Simulation summary

| Crystal | Symmetry | Theory | Result | lab value |
|---|---|---|---|---|
| PdRbPSe$_{4}$ | I4/mcm, tetragonal | r²SCAN+rVV10 | mean Rb Bader volume 27.6 Å³; mean Pd Bader volume 25.0 Å³; mean P Bader volume 15.2 Å³; mean Se Bader volume 35.3 Å³ | - |
| C$_{22}$H$_{46}$N$_{6}$S$_{2}$ | P-1, triclinic | r²SCAN+rVV10 | n(S 3p) per atom summed over filled states 4.5; centre of gravity of the occupied S 3p states with respect to the top of the valence band -1.01 eV | - |
| Lu$_{2}$Na$_{2}$B$_{2}$TeO$_{10}$ | P2$_{1}$/c, monoclinic | r2SCAN | cell volume per atom 11.7 Å³/atom | volume 11.66 Å³/atom (293 K, diffraction) |
| Ag2TiTeO6 | R3 | r2SCAN | electron eff. mass (ab plane) 0.40 mₑ; electron effective mass along c 1.1 mₑ | - |
| Ga$_{2}$Pt$_{2}$Na | P4/mbm, tetragonal | r2SCAN | mean Na Bader volume 8.5 Å³; mean Pt Bader volume 23.4 Å³; mean Ga Bader volume 12.7 Å³ | - |
| Li2PdRh2O6 | C2/m | HSE06 | calculated band gap 1.95 eV | - |
| WAlSr$_{2}$O$_{6}$ | I4/mmm, tetragonal | r²SCAN+U | elastic tensor component C$_{11}$ 327 GPa; elastic tensor component C$_{12}$ 113 GPa; elastic tensor component C$_{13}$ 117 GPa; elastic tensor component C$_{33}$ 341 GPa; elastic tensor component C$_{44}$ 77.3 GPa; elastic tensor component C$_{66}$ 91.9 GPa | - |
| SnMnNb$_{6}$ | Pm-3, cubic | r2SCAN | imaginary part of the dielectric constant due to interband transitions at 0.5 eV 95; imaginary part of the dielectric constant due to interband transitions at 0.75 eV 79; imaginary part of the dielectric constant due to interband transitions at 1 eV 69; imaginary part of the dielectric constant due to interband transitions at 1.25 eV 54; imaginary part of the dielectric constant due to interband transitions at 1.5 eV 42; imaginary part of the dielectric constant due to interband transitions at 2 eV 28 | - |
| Pd$_{2}$BaO$_{4}$ | I4$_{1}$/a, tetragonal | r2SCAN | cell volume per atom 14.6 Å³/atom | - |
| MoW$_{2}$AlO$_{8}$ | P2/c, monoclinic | r²SCAN+U | m$_{e}$* (DOS) 4.1 mₑ; 300 K effective density of conduction-band states N$_{C}$ 2.1e+20 per cm³; gap to the next-higher conduction band in the same spin channel 0.00 eV; effective hole mass 11 mₑ; m$_{h}$* (DOS) 11 mₑ; valence band effective density of states N$_{v}$ at room temperature 9.2e+20 per cm³ | - |
| Ga$_{6}$In$_{12}$Mg | R-3, rhombohedral | r2SCAN | cell volume per atom 24.9 Å³/atom | - |
| TaHfGe | I4/mmm, tetragonal | r2SCAN | K$_{0}$ 167 GPa | - |
| B2 CdNd | - | r2SCAN | site-projected moment m(Nd), neglecting 4f moments 0.23 μB; site-projected moment m(Cd), neglecting 4f moments 0.03 μB | - |
| AuBaSb | P6$_{3}$/mmc, hexagonal | HSE06 | calculated band gap 0.00 eV | - |
| Ag$_{2}$SiTe$_{3}$ | Cc, monoclinic | r²SCAN+rVV10 | electric field gradient V$_{zz}$ at Si -2.44 ×10²¹ V/m²; asymmetry parameter of the electric field gradient at Si 0.82 | - |
| VNaK$_{2}$S$_{4}$ | Pmn2$_{1}$, orthorhombic | r²SCAN+rVV10 | enthalpy of formation -1.28 eV atom⁻¹ | - |
| Pt$_{5}$Rh$_{2}$Co | Fmmm, orthorhombic | r2SCAN | minimum Co–Pt interatomic distance 2.73 Å; d$_{NN}$(Pt–Pt) 2.73 Å; d$_{NN}$(Rh–Rh) 2.73 Å | - |
| RuNi$_{3}$Si$_{4}$ | Pm, monoclinic | r2SCAN | rigidity modulus 108 GPa; Young's modulus 275 GPa; Poisson's ratio σ 0.27; density ρ 6.56 g/cm3; bulk modulus −V(∂P/∂V) 193 GPa; Ranganathan–Ostoja-Starzewski anisotropy index 0.61 | - |
| Cu$_{5}$Na$_{8}$O$_{10}$ | Cm, monoclinic | r2SCAN | electron m* (∥ b) 0.58 mₑ; m$_{e}$* (3° from [001]) 2.3 mₑ; electron effective mass m* along a direction tilted 3° from the reciprocal axis a* 12 mₑ | - |
| Ca$_{4}$N$_{2}$S | Cmcm, orthorhombic | r2SCAN | m$_{h}$* (∥ a) 0.60 mₑ; hole effective mass along [010] 4.1 mₑ; hole effective mass along [001] 5.8 mₑ | - |
| C$_{2}$HO$_{2}$Cl$_{3}$ | P2$_{1}$/c, monoclinic | HSE06 | calculated band gap 6.07 eV | - |
| BaCrP$_{2}$O$_{8}$ | C2/m, monoclinic | r²SCAN+U | n(Ba 5p) per atom summed over filled states 6.0; centre of gravity of the occupied Ba 5p states with respect to the top of the valence band -10.46 eV; n(Cr 3d) per atom summed over filled states 3.9; centre of gravity of the occupied Cr 3d states with respect to the top of the valence band -3.29 eV; n(P 3p) per atom summed over filled states 1.0; centre of gravity of the occupied P 3p states with respect to the top of the valence band -5.36 eV | - |
| In$_{4}$PtPd$_{3}$Ba$_{2}$ | P-4m2, tetragonal | r2SCAN | optical dielectric constant (real part, 633 nm) -11; imaginary part of the dielectric function at 633 nm 13 | - |
| SbICl6 | P-1 | r²SCAN+rVV10 | hole mass m$_{h}$ at 10 degrees from [111] 3.9 mₑ; hole effective mass at 9° from the a axis 14 mₑ; hole mass m$_{h}$ at 16 degrees from [11−1] 26 mₑ | - |
| Zn$_{3}$CuLa$_{2}$Ge$_{4}$ | P-4m2, tetragonal | r2SCAN | optical dielectric constant (real part, 633 nm) -0.92; imaginary part of the dielectric function at 633 nm 26 | - |
| Ti11Co4Pt9 | P2/m | r2SCAN | mean Ti Bader volume 9.4 Å³; mean Co Bader volume 13.7 Å³; mean Pt Bader volume 21.1 Å³ | - |
| CaBi4Ti4O15 | Cmc21 | r2SCAN | calculated minimum direct band gap with spin-orbit coupling 2.80 eV | band gap 3.36 eV |
| Ba2Pd3In6 | P-62m | r2SCAN | mean Ba Bader volume 27.5 Å³; mean Pd Bader volume 26.4 Å³; mean In Bader volume 25.7 Å³ | - |
| SrAgZn2Sn | Imm2 | r2SCAN | DOS at the Fermi level (SOC included) 0.37 per eV per atom | - |
| C$_{8}$H$_{9}$N$_{3}$O | P-1, triclinic | r²SCAN+rVV10 | effective mass of electrons 5.90 mₑ | - |
| Al$_{5}$Pd$_{3}$Y$_{2}$ | Ibam, orthorhombic | r2SCAN | average Bader charge of Y 1.67 e; average Bader charge of Pd -2.68 e; average Bader charge of Al 0.94 e | - |
| AlMo$_{6}$Ti$_{2}$ | C2/m, monoclinic | r2SCAN | calculated band gap 0.00 eV | - |